orthorhombic La₅Rh₂Ge in #69 | MS1 | density of states within about 0.4 eV of the Fermi level: 0.854 states/eV per atom
(10-10)-oriented rhombohedral PdNiCu₂ surface in #166, film 5.2 angstroms in thickness | hybrid DFT (HSE06) (remark: doubtful: it includes the strain energy of another functional's geometry) | surface energy: 1.51 J/m2
BaMg2Zn2Ge2 in R-3m, Si substituting for Ge, 1 in 8 | DFT (r2SCAN) | lattice constant a: 4.471 Å | lattice constant c: 26.31 Å | mean distance from the doped site to its 7 nearest neighbours: 2.790 Å | change in volume per atom: -0.466 %
(11-20)-oriented hexagonal Sc₄SnBiN₂ surface in #187, film 6.6 angstroms in thickness | hybrid DFT (HSE06) | work function: 3.43 eV
Fe2Pd8Au in C2/m | MACE-MPA-0 (machine-learned potential) | lowest optical phonon at the zone centre (negative if imaginary): 86.80 cm⁻¹
cubic Ni₃Bi₂Se₂ in #199, substitutional S impurity at the Se site, 1/8 substitution | DFT (PBEsol) | density of states within about 0.4 eV of the Fermi level: 0.377 states/eV per atom
K2NaSbO4 in I-4, (100) surface, 6.1 Å film | HISS+SOC (remark: doubtful: it includes the strain energy of another functional's geometry) | surface energy: 0.31 J/m2
tetragonal NbRhPtPd in #119, neutral antisite Rh on the Nb sublattice, 32-atom supercell | mTASK | density of states within about 0.4 eV of the Fermi level: 0.663 states/eV per atom
Ca3MgAg2Tl6Al3 in F222 | DFT (r2SCAN) | mean distance from Ag to its 8 nearest neighbours: 2.971 Å
(10-11)-oriented trigonal U₂PN₂ surface in #164, film 5.8 angstroms in thickness | DFT (LDA) | spin polarisation near the Fermi level: 62.71 % | largest spin moment on one atom: 0.928 μB
CuSn2GaO4 in C2/m, neutral Cu-on-Sn antisite, 32-atom cell, from the pure elements | MACE-MPA-0+D3(BJ) (machine-learned potential) | formation energy: 1.73 eV
scheelite-type ScVO4 in I41/a, Mn substituting for V, 1 in 4 | RS-DDH | calculated widest gap near the Fermi level: 3.304 eV | calculated gap between filled and empty levels: 3.304 eV | net spin moment of the cell: 2 μB | largest spin moment on one atom: 1.685 μB [observed: undoped ScVO4 (I41/amd): optical gap 3.49 eV (77 K, lowest band of the luminescence excitation spectrum)]
melilite-type Ba₂FeGe₂O₇, substitutional Ga impurity at the Ge site, 1/8 substitution | HISS (remark: doubtful) | calculated widest gap near the Fermi level: 2.157 eV
Nb7C3N4 in P-6m2 | MS2 | density of states within about 0.4 eV of the Fermi level: 0.453 states/eV per atom
D019 Ti3Sn in P63/mmc, Pb substituting for Sn, 1 in 6 | DFT (r2SCAN) | lattice constant a: 5.898 Å | lattice constant c: 4.759 Å | mean distance from the doped site to its 12 nearest neighbours: 2.972 Å | change in volume per atom: 0.515 %
(100)-oriented orthorhombic Y₃InS surface in #63, film 5.8 angstroms in thickness | hybrid DFT (HSE06) | density of states within about 0.2 eV of the Fermi level: 0.662 states/eV per atom